## kappa-Fe3AlC (space group Pm-3m, #221)
PBE results
V/N: 10.6 Å^3/atom

## γ-TiCu (space group P4/nmm, #129)
PBE results
V/N: 14.5 Å^3/atom
measured: volume = 14.22 Å³/atom (diffraction)